alpha-LiNbWO6 | r2SCANh | volume per atom: 11.2 Å3/atom [experiment: volume 11.29 Å³/atom (diffraction)]
TiTeSe (P3m1) | r2SCAN+rVV10 | volume per atom: 24.8 Å3/atom
GeIrSe (P21) | r2SCAN+rVV10 | volume per atom: 17.9 Å3/atom
As2Te2S (R-3m) | r2SCAN+rVV10 | volume per atom: 25.7 Å3/atom
Sb6O8S (R-3) | hybrid DFT (HSE06) | volume per atom: 17.5 Å3/atom
CuV2S4 (P3m1) | r2SCAN+rVV10 | volume per atom: 16.0 Å3/atom
Ag2CdGeTe2Se2 (C2) | DFT (r2SCAN) | volume per atom: 29.3 Å3/atom
Tl2Mg(CO3)2 (R-3) | r2SCAN+rVV10 | volume per atom: 14.3 Å3/atom
Ti4MoCo (Cmmm) | DFT (r2SCAN) | volume per atom: 15.6 Å3/atom
LiMg2GaS4 (I-42m) | r2SCAN+rVV10 | volume per atom: 21.2 Å3/atom
calcium ferrite (CaFe2O4) | DFT (r2SCAN) | volume per atom: 10.6 Å3/atom
ScPd5Sb (P4/mmm) | DFT (r2SCAN) | volume per atom: 17.1 Å3/atom
AuPO4 (C2/c) | DFT (r2SCAN) | volume per atom: 14.1 Å3/atom
Sc6As5Se (C2/m) | r2SCAN+rVV10 | volume per atom: 20.3 Å3/atom
scheelite-type YAsO4 | DFT (r2SCAN) | volume per atom: 11.7 Å3/atom [experiment: YAsO4 (I41/amd): volume 12.40 Å³/atom (diffraction)]
NaSmO2 (R-3m) | DFT (r2SCAN) | volume per atom: 14.7 Å3/atom
BaHf(BO3)2 (R-3c) | DFT (r2SCAN) | volume per atom: 13.0 Å3/atom [experiment: BaHf(BO3)2 (R3c): volume 13.00 Å³/atom (295 K, diffraction)]
BaPm2F8 (C2/m) | r2SCAN+rVV10 | volume per atom: 14.8 Å3/atom
Mg8Sc15IrO32 (R-3m) | r2SCAN0 | volume per atom: 11.7 Å3/atom
Cs2HgF4 (I4/mmm) | r2SCAN+rVV10 | volume per atom: 21.8 Å3/atom
Y2ScCu4Ge4 (Immm) | DFT (r2SCAN) | volume per atom: 16.9 Å3/atom
Hg27S26Cl (F-43m) | HSEsol | volume per atom: 25.3 Å3/atom
Ti8GeSi7 (P-1) | OFR2 | volume per atom: 14.7 Å3/atom
defect chalcopyrite HgGa2Te4 (I-4) | hybrid DFT (HSE06) | volume per atom: 32.7 Å3/atom
BaZnOS (Cmcm) | DFT (r2SCAN) | volume per atom: 19.6 Å3/atom [experiment: volume 19.47 Å³/atom (240 K, diffraction)]
Mg8CoPd40Sb7 (I4/mmm) | DFT (r2SCAN) | volume per atom: 16.7 Å3/atom
MgZnO2 (R-3m) | hybrid DFT (HSE06) | volume per atom: 9.5 Å3/atom
K8Na4Sc2Sb(AsF6)F18 (P4/mmm), spin polarization neglected | r2SCAN+U | volume per atom: 15.6 Å3/atom
Mg2Ni3O8 (C2/m) | r2SCAN+U | volume per atom: 9.6 Å3/atom
V11Al4 (P42/mnm) | DFT (r2SCAN) | volume per atom: 14.0 Å3/atom
τ-boride Hf2Ni21B6 | DFT (r2SCAN) | volume per atom: 9.9 Å3/atom
Ba2BeN2 (I4/mmm) | DFT (r2SCAN) | volume per atom: 20.4 Å3/atom